Calculated properties

compound & space group & system & functional & remark & result & measured \\
\hline
monoclinic Bi₂Pt & C2/m, No. 12 & - & SevenNet-l3i5 (machine-learned potential) & - & VRH shear modulus G 10.14 GPa; E_Hill 28.30 GPa; ν_VRH 0.395; isotropic aggregate VP 2.142 km s⁻¹; polycrystalline transverse sound velocity 0.891 km s⁻¹; ΘD (elastic) 100.6 K & Bi2Pt (cubic beta phase, Pa-3): Debye temperature = 199 K (single crystal, calorimetric, relaxation calorimetry) \\
tetragonal Ir₃La₂NiP₄ & P4̄m2, No. 115 & shear strain of +3.6% between the [110] and [001] directions & PBEsol+DMFT & doubtful: the cells may differ in a second way, such as a distortion that only some of them made, so their differences needn't come from the stated change & quasiparticle mass renormalisation 1.090 & - \\